First-principles data

With HSE06, we obtain for Ba2Nb2O7 (C2/m, no. 12) (at 16 GPa) an average volume per atom of 14 Å³ per atom.
With r2SCAN+D3(BJ)-ATM, we obtain for BaSrCaF6 (Imm2) an average electronic part of the relative permittivity of 2.231 and an orientationally averaged refractive index in the long-wavelength limit of 1.494. Experimentally, BaSrCaF6 (alloy, Fm-3m) has a refractive index of 1.4458 (at 1539 nm, prism critical-angle refractometry).
Calculations on AlB2N3 (P-4m2, no. 115) with HSE06 yield a calculated band-gap energy of 3.5 eV.
With PBEsol, we obtain for InNbO4 (I41md) an average volume per atom of 12 Å³ per atom. Experiment gives InNbO4 (P2/c) a volume of 11.96 Å³/atom (diffraction).
With HSE06+D3(BJ), we obtain for MoSSe (Cm, no. 8) (+2.25% biaxial strain in the (100) plane) an average volume per atom of 18 Å³ per atom.
With LDA, we obtain for 2H-VSe2 (P63/mmc) a calculated band-gap energy of 0.0 eV.
Calculations on Mo3S3Se2Te (P3m1, no. 156) with GFN1-xTB (tight binding) (remark: doubtful: it relaxed to a cell whose proportions differ from the given one's by over 8%) yield a lowest optical phonon frequency at Γ (imaginary shown as negative) of 19.80 cm-1.
With BEEF-vdW, we obtain for Mg4Co (I4/m, no. 87) an E_form of 0.0 eV/atom.
Calculations on NaYSeTe (I212121) with r2SCAN yield a longest Te–X distance (X = first-shell neighbor) of 3.140 Å.
Calculations on Y4Sc (I4/m, no. 87) (on the lattice of La4Sc) with HSE06 yield a calculated band-gap energy of 0.0 eV.
Calculations on TiPd (P4/mmm) with r2SCAN yield a DOS within ~0.4 eV of E_F of 1.220 states/eV per atom and an ω_max(Γ) of the simulation cell of 254.0 cm-1.
Calculations on SrAs2O6 (C2/m) with r2SCAN+D3(BJ)-ATM yield an average volume per atom of 13 Å³ per atom.
Calculations on Rb2CaMgAs2 (P-4m2) with PET-OMat-S (machine-learned potential) (remark: without LO-TO splitting) yield a highest phonon wavenumber at q = 0 (without LO–TO splitting) of 235 cm-1.
Calculations on BaSr3Ca2O6 (C2/m, no. 12) with r2SCAN+D3(BJ) yield an average volume per atom of 17 Å³ per atom.
Calculations on CdS (R3m) with SG4 (remark: doubtful) yield an average electronic part of the relative permittivity of 6.180 and an orientationally averaged refractive index in the long-wavelength limit of 2.486. Experimentally, CdS (P63mc) has an electronic permittivity of 5.26. Experimentally, CdS (wurtzite, P63mc) has a refractive index of 2.529.
Calculations on Au2PdInSb (P3m1, no. 156) with SG4 yield an average volume per atom of 21 Å³ per atom.
Calculations on ordered Rb0.5Li0.5Br (Immm, no. 71) (at 6 GPa) with PBEsol yield an average volume per atom of 25 Å³ per atom. Experiment gives Rb0.5Li0.5Br (Cmcm) at ambient pressure a volume of 31.56 Å³/atom (diffraction).
With r2SCAN+rVV10, we obtain for ordered Cd0.2Zn0.8Se0.6Te0.4 (R3m, no. 160) an electron effective mass m* of 0.10 m₀.
With r2SCAN+SOC, we obtain for Ga6N2PAs3 (P3m1, no. 156) (remark: doubtful: it includes the strain energy of another functional's geometry) an E_form of -0.2 eV/atom.
With r2SCAN+D3(BJ), we obtain for silicon phosphide (P-3m1, no. 164) (-0.5% biaxial strain in the (0001) plane) a strain energy per atom of 0.697 meV per atom and a mean in-plane stress (negative in compression) of -1.073 GPa.
With PBEsol, we obtain for Li2Ca2Br3Cl3 (P1) an E_form of -2.1 eV/atom.
With optB86b-vdW, we obtain for Ti2SbS (R3m, no. 160) an average volume per atom of 18 Å³ per atom.
Calculations on IrPt2Ag (Pmmm, no. 47) with PET-OMat-S (machine-learned potential) yield a lowest optical phonon frequency at Γ (imaginary shown as negative) of 88.71 cm-1.
Calculations on NaNbOCl4 (C2) with HSE06+D3(BJ) (remark: doubtful) yield a harmonic average of the effective mass of holes over crystal directions of 2.901 m₀.